[PBEsol] Nb2Se5 (P2/m): formation energy = -0.4 eV/atom
[GFN1-xTB (tight binding)] Ni₃RuSi₈ (Cmmm): volume = 15 Å³/atom
[PBE+D3(BJ)] MoWS2Se2 (P-6m2): volume = 19 Å³/atom
[PW91] HfN₂V (P4/mmm): density of states within about 0.2 eV of the Fermi level = 0.671 states/eV per atom, mean Fermi velocity = 3.856 10⁵ m/s, spin polarisation near the Fermi level = 50.09 %, largest spin moment on one atom = 1.350 μB
[HSE06] BrOV, freestanding sheet: magnetic moment = 0.7 μB/atom
[LDA] Sn4S7Se (Pm) (remark: doubtful): electron effective mass = 0.33 m_e
[WC] Fe2Co2Pd3Ni (P2/m): calculated band gap = 0.0 eV
[r2SCAN] ordered Sc₀.₅In₀.₅N (P4/mmm): bulk modulus = 198 GPa
[PBE] F₃Hf₂N₃Pb₂ (Pmmm), at 4 GPa: lattice constant a = 4.059 Å, lattice constant b = 4.209 Å, lattice constant c = 8.628 Å, density = 9.804 g/cm³, mean distance to the nearest neighbour = 2.250 Å, shortest distance from Hf to its first shell of neighbours = 2.025 Å
[rVV10] C₃Ge₄Pb₃Si₄ (R3m), at the lattice parameters of Sn₃Si₄C₃Ge₄: density of states within about 0.4 eV of the Fermi level = 0.309 states/eV per atom
[rVV10] Ga₂Ge₂Te₅ (P3̄m1) (remark: without LO-TO splitting): highest zone-center phonon = 164 cm-1
[AM05] delta-WN (P-6m2), +1.6% uniaxial strain along [1-100]: density of states within about 0.2 eV of the Fermi level = 0.515 states/eV per atom, mean Fermi velocity = 7.005 10⁵ m/s
[MACE-MPA-0 (machine-learned potential)] Ge₅PbSi₄ (R3m): formation energy = 0.1 eV/atom
[PBEsol] GaNbO₆Pb₂ (P4/mmm), at the lattice parameters of Pb₂InNbO₆: mean distance to the nearest neighbour = 2.161 Å, mean distance from the Ga site to its 6 nearest neighbours = 2.062 Å
[PBE] AsGaInSb (R3m): lowest optical phonon at the zone centre (negative if imaginary) = 42.66 cm⁻¹
[PBEsol] Ga5AlP6 (Pm), +3% biaxial strain in the (001) plane: longest distance from P to its first shell of neighbours = 2.408 Å, strain normal to the (001) plane = -1.333 %
[PBE] Hg5STe4 (Cm), on the lattice of Cd5STe4: mean distance to the nearest neighbour = 2.776 Å, mean distance from the Hg site to its 4 nearest neighbours = 2.812 Å
[PET-OMAD-S (machine-learned potential)] Pb4SSeTe2 (Pmm2), +1.6% biaxial strain in the (010) plane: energy relative to the unstrained cell = 5.784 meV/atom, mean in-plane stress, positive in tension = 1.768 GPa
[r2SCAN] Ag₂O₂Pb (C2/c), biaxial ε∥ = -3%, (001) plane: calculated smallest direct gap = 1.787 eV
[r2SCAN] Cs2HfI6 (Fm-3m), +2% biaxial strain in the (110) plane: volume = 47 Å³/atom [experimental value: unstrained Cs2HfI6 (Fm-3m): volume 43.46 Å³/atom (diffraction)]
[LDA] TaMo5N6 (C2/m), +2% biaxial strain in the (001) plane: density of states within about 0.4 eV of the Fermi level = 0.418 states/eV per atom, energy relative to the unstrained cell = 16.68 meV/atom, mean in-plane stress, positive in tension = 13.74 GPa
[LDA] ferroelectric LiO₃Ta (R3c), +1% uniaxial strain parallel to [112̄0]: volume = 10 Å³/atom [experimental value: unstrained LiO3Ta (R3c): volume 10.56 Å³/atom (diffraction)]
[PW91] HfLiZr₂ (Pmm2), +0.75% uniaxial strain parallel to [001]: calculated band gap = 0.0 eV
[CHGNet 0.3.0 (machine-learned potential)] cubic perovskite KNbO₃: volume = 13 Å³/atom [experimental value: KNbO3 (P4mm): volume 12.98 Å³/atom (diffraction)]